DFT results

At the GGA-PBE level, La2PdNiAl6 (space group P4mm) shows a volume of 20.0 Å³/atom. At the DFT-LDA level, hexagonal Pb<sub>2</sub>Mo (space group P6<sub>4</sub>22, No. 181) shows a volume of 21.4 Å³/atom. At the GGA-PBEsol level, ZnHgSSe (space group R3m) (+2% uniaxial strain along [11-20]) shows a volume of 24.0 Å³/atom. According to r²SCAN, Nb2AsP (space group Pc) (-0.5% uniaxial strain along [100]) has a volume of 16.7 Å³/atom. When GeS (Pnma) is measured, the volume is 20.48 Å³/atom (diffraction). At the PET-MAD-S 1.6 (machine-learned potential) level, hexagonal GeS (space group P6<sub>3</sub>/mmc, No. 194) shows a volume of 20.1 Å³/atom. At the rigid-ion Morse (force field) level, trigonal ordered Mg<sub>0.25</sub>Zn<sub>0.75</sub>O (space group P3m1, No. 156) (-1.2% isotropic strain within the (11-20) plane) shows a volume of 11.6 Å³/atom. As measured, NaNiF3 (Pnma) has a volume of 11.42 Å³/atom (diffraction). At the r²SCAN level, cubic NaNiF<sub>3</sub> (space group Pm-3m, No. 221) (remark: doubtful) shows a volume of 11.7 Å³/atom. At the SevenNet-l3i5 (machine-learned potential) level, orthorhombic NiPt<sub>2</sub>Fe (space group Pmmm, No. 47) shows a volume of 13.6 Å³/atom. As measured, unstrained BN (F-43m) has a volume of 5.91 Å³/atom (diffraction). At the CHGNet 0.3.0 (machine-learned potential) level, c-BN (-3% [111] uniaxial strain) shows a volume of 5.8 Å³/atom. At the GGA-PBE level, rhombohedral ordered CdS<sub>0.8</sub>Te<sub>0.2</sub> (space group R3m, No. 160) shows a volume of 28.4 Å³/atom. When unstrained FeSb2S4 (Pnma) is measured, the volume is 21.65 Å³/atom (diffraction). According to r²SCAN, berthierite (FeSb<sub>2</sub>S<sub>4</sub>) (-2.4% [100] uniaxial strain) (remark: doubtful) has a volume of 20.2 Å³/atom. At the GGA-PBE level, hexagonal W<sub>2</sub>TaN<sub>3</sub> (space group P-6m2, No. 187) (-1% isotropic strain within the (0001) plane) shows a volume of 10.4 Å³/atom. According to DFT-LDA, tetragonal ordered NaTa<sub>0.5</sub>Nb<sub>0.5</sub>O<sub>3</sub> (space group P4/mmm, No. 123) (+2.4% [110] uniaxial strain) has a volume of 12.1 Å³/atom. According to GGA-PBEsol, trigonal Pt<sub>6</sub>GeSi<sub>2</sub> (space group P31m, No. 157) (external pressure of 4 GPa) has a volume of 14.5 Å³/atom. At the PBE+D3 level, SnGe (space group R3m) (-1.6% biaxial strain in the (0001) plane) shows a volume of 29.6 Å³/atom. According to PET-OMat-S (machine-learned potential), orthorhombic ordered NiGe<sub>0.5</sub>Si<sub>0.5</sub> (space group Pmm2, No. 25) has a volume of 12.4 Å³/atom. Measurements on HgTe (F-43m) find a volume of 33.50 Å³/atom (diffraction). According to r²SCAN+rVV10, cinnabar HgTe (space group P3121) has a volume of 31.2 Å³/atom. At the PET-OMat-S (machine-learned potential) level, ReMnAl2Pb2 (space group P-4m2) shows a volume of 19.9 Å³/atom. Experimentally, Ag2SiO3 (P212121) has a volume of 13.35 Å³/atom (diffraction). At the r²SCAN level, Ag2SiO3 (space group Pmmn) shows a volume of 12.8 Å³/atom. At the PET-OMat-S (machine-learned potential) level, trigonal HgZn<sub>5</sub>S<sub>6</sub> (space group P3m1, No. 156) shows a volume of 21.2 Å³/atom. At the PET-MAD-S 1.6 (machine-learned potential) level, ZrNb2N3 (space group P-3m1) (at 4 GPa) shows a volume of 11.1 Å³/atom. Experiment gives unstrained Sb2S3 (Pnma) a volume of 24.37 Å³/atom (diffraction). According to vdW-DF-C09, monoclinic Sb<sub>2</sub>S<sub>3</sub> (space group C2/m, No. 12) (+1.5% isotropic strain within the (001) plane) has a volume of 23.4 Å³/atom. At the revPBE level, cubic CuZr<sub>3</sub> (space group Pm-3m, No. 221) shows a volume of 20.5 Å³/atom. At the vdW-DF level, orthorhombic ordered In<sub>0.5</sub>Ga<sub>0.25</sub>Al<sub>0.25</sub>As (space group Fmm2, No. 42) shows a volume of 28.2 Å³/atom.